formula; space group; system; method; remark; cell volume per atom [Å3/atom]; lab value
Cu4Zn3; Immm; at 5 GPa; HISS; -; 12.3; -
orthorhombic MgRuIn; Amm2; (001) biaxial strain, ε = -2.4%; PET-MAD-S 1.6 (machine-learned potential); -; 16.5; -
cubic Ag₇Ge; Fm3̄m; -; GFN1-xTB (tight binding); -; 18.7; -
monoclinic Ga₂AlB₂As₅; Cm; Cm-type order, 50% pairs of dissimilar atoms; MACE-MPA-0 (machine-learned potential); -; 19.4; -
monoclinic In₂Ga₃P₄Sb; Cm; uniaxially strained by +1.2% along [010]; PET-OMat-S (machine-learned potential); -; 24.7; -
Pb4Sn3S7; Imm2; -3% uniaxial strain along [100]; PET-OMat-S (machine-learned potential); -; 25.9; -
In2PAs; P-4m2; -; DFT (r2SCAN); -; 27.1; -
cubic Rb₂AgLaCl₆; Fm3̄m; -; PET-OMat-S+D3(BJ) (machine-learned potential); -; 32.0; -
BaCa2Sn; Cmcm; -; MACE-MPA-0 (machine-learned potential); doubtful: it relaxed to a cell whose proportions differ from the given one's by over 8%; 40.0; -
rhombohedral HgIn₄Bi₄Te; R3m; -; MACE-MPA-0 (machine-learned potential); -; 38.9; -
Mo4Se5Te3; P3m1; -; r2SCAN+D3(BJ); -; 22.2; -
Ta7Co; Im-3m; -; EAM (force field); -; 17.2; -
orthorhombic InGa₄AlP₆; Pmm2; uniaxially strained by +2% along [001]; PET-MAD-S 1.6 (machine-learned potential); -; 21.3; -
rhombohedral LaPdCuZn; R3m; (0001) biaxial strain, ε = -1.5%; PET-OMat-S (machine-learned potential); -; 20.1; -
monoclinic WRu₃O₈; C2/m; under 5 GPa pressure; DFT (PBEsol); -; 10.4; -
trigonal Ba₃FeSn₂O₉; P3̄m1; under 10 GPa pressure; DFT (PBEsol); -; 12.7; -
hexagonal Y₃IrCuNiAl₃; P6̄; -; DFT (r2SCAN); -; 19.0; -
orthorhombic CaAlF₅; Immm; -; SevenNet-0 (machine-learned potential); -; 13.8; CaAlF5 (C2/c): volume 13.09 Å³/atom (diffraction)
hexagonal ErV₂; P6/mmm; -; DFT (PBEsol); -; 17.1; -
Ca3WO6; P21/c; +1.5% biaxial strain in the (100) plane; DFT (r2SCAN); -; 13.2; unstrained Ca3WO6 (P21/c): volume 12.91 Å³/atom (diffraction)
tetragonal SrPdSn₃; I4mm; -; OFR2; -; 25.8; volume 25.77 Å³/atom (diffraction)
orthorhombic TiRuSi; Pnma; uniaxially strained by +2% along [010]; DFT (r2SCAN); -; 14.5; unstrained TiRuSi (Ima2): volume 14.16 Å³/atom (diffraction)
orthorhombic RuAuNi₄Si₆; Pmm2; -; DFT (PBEsol); -; 12.4; -
Al2MoO6; P-31m; -; WC; -; 9.4; -
Fe2PtAl3; P4/mmm; -1% uniaxial strain along [100]; DFT (PBEsol); -; 12.3; -
cubic CaTiF₆; Fm3̄m; (001) biaxial strain, ε = +2%; DFT (r2SCAN); -; 18.3; unstrained CaTiF6 (R-3m): volume 16.99 Å³/atom (diffraction)
orthorhombic CuIrAl₁₀; Pmmm; -; MACE-MPA-0 (machine-learned potential); -; 15.5; -
Cd2Ta2O7; C2/m; -; MACE-MPA-0 (machine-learned potential); -; 16.3; Cd2Ta2O7 (Fd-3m): volume 12.71 Å³/atom (diffraction)
GaAlSe2; I4/mcm; -; SCAN+rVV10; -; 23.3; -
orthorhombic Ti₆W₅Al; Immm; uniaxially strained by +3% along [100]; EAM (force field); -; 17.0; -
orthorhombic BaCaTi₂O₆; Amm2; -; DFT (PBEsol); -; 12.1; -
tetragonal BaCaPt; P4/nmm; -; DFT (LDA); -; 29.0; -